DFT results

[PBEsol0] Ga3Al3Sb2PAs3 (space group Cm), +3% uniaxial strain along [100], other dimensions held: calculated bandgap = 2.1 eV
[HSE06] RhPt₈ (space group I4/mmm), uniaxially strained by -1.5% along [001]: calculated bandgap = 0.0 eV
[HSE06+D3] CH₅NSe₂ (space group Pc), pressure: 4 GPa: calculated bandgap = 1.5 eV
[r²SCAN0] Mg₄Zn₃CdSe₈ (space group C2), uniaxially strained by +1.5% along [001]: calculated bandgap = 3.8 eV
[PBEsol] Ba₂IrPtS₆ (space group Fm3̄m): calculated bandgap = 0.0 eV
[r2SCAN] MgZn4SSe4 (space group I-4m2): calculated bandgap = 2.2 eV
[HSE06] Cd2Hg2STe3 (space group P3m1), -1% biaxial strain in the (0001) plane: calculated bandgap = 0.2 eV
[HSE06] HfPd (space group Pmma): calculated bandgap = 0.0 eV
[HISS] TaRu₅Si₄ (space group P4/mmm): calculated bandgap = 0.0 eV
[LDA] GePtO₄ (space group I4₁md): calculated bandgap = 0.8 eV
[r²SCAN+rVV10] PtSCl₂ (space group P1̄), (100) in-plane biaxial strain of +1.2%: calculated bandgap = 2.0 eV
[PBEsol] Co₂Pt (space group C2/m), AFM ↑↓↑↓: calculated bandgap = 0.0 eV
[r²SCAN+D3(BJ)] C6Cl4S4 (space group P21/c), -1.2% uniaxial strain along [001]: calculated bandgap = 1.2 eV
[HSE06] ordered GaAs₀.₅Sb₀.₅ (space group Aem2): calculated bandgap = 0.9 eV; vs experiment: GaAs0.5Sb0.5 (alloy, F-43m): band gap = 0.81 eV
[PBEsol+SOC] Li₄RuO₄ (space group I4/m): calculated bandgap = 0.0 eV
[PBEsol] ordered Mg₀.₂₅Hg₀.₇₅S (space group R3m), uniaxial strain ∥ [11̄00]: +2%, transverse dimensions constant: calculated bandgap = 0.0 eV
[DSH] Ac2OH4 (space group R-3m): calculated bandgap = 3.7 eV
[PBEsol] Na₂CO₃ (space group P6₃/mmc): calculated bandgap = 3.2 eV
[vdW-DF-cx] MoNbCSi (space group R3m), pressure: 3 GPa: calculated bandgap = 0.0 eV
[B1WC] Y₂GaAlN₄ (space group C2/m), uniaxially strained by +1% along [010]: calculated bandgap = 2.1 eV
[rev-vdW-DF2] CBr₄ phase II, pressure: 8 GPa: calculated bandgap = 2.1 eV
[DSH] HgSe (space group Pnma): calculated bandgap = 2.1 eV; vs experiment: HgSe (F-43m): band gap = 0.0 eV (zero-gap material)
[LAK] Ti₈C₂N₃ (space group C2/m): calculated bandgap = 0.0 eV
[r²SCAN+rVV10] ZrSnS2Se2, sheet, +0.5% biaxial strain in its plane: calculated bandgap = 0.2 eV
[PBEsol] FeB-type TiSi (space group Pnma), +4.5% shear, axes [010] and [001]: calculated bandgap = 0.0 eV; vs experiment: unstrained TiSi (Pnma): band gap = 0 eV (metallic, no gap)
[r²SCAN+D3(BJ)] B2Cl3I3 (space group P-6), at 0.5 GPa: calculated bandgap = 2.9 eV
[r²SCAN+D4] Ga₃Al₃As₂Sb₄ (space group P3m1): calculated bandgap = 0.0 eV
[HISS] IrCo₂AgAl₄ (space group C2/m), C2/m ordering: calculated bandgap = 0.0 eV
[revM06] Bi₃SbS₃ (space group P2₁/m), (100) in-plane biaxial strain of +2%: calculated bandgap = 2.2 eV
[PBEsol] Bi₂Se₃ (space group R3̄): calculated bandgap = 0.8 eV; vs experiment: Bi2Se3 (trigonal layered, R-3m): band gap = 0.2 eV (optical measurement)
[AM05] YScO₄ (space group Cm): calculated bandgap = 3.5 eV
[HSE06] BaSr₂CaMg₄Co₄Cd₈ (space group I4/mmm): calculated bandgap = 0.0 eV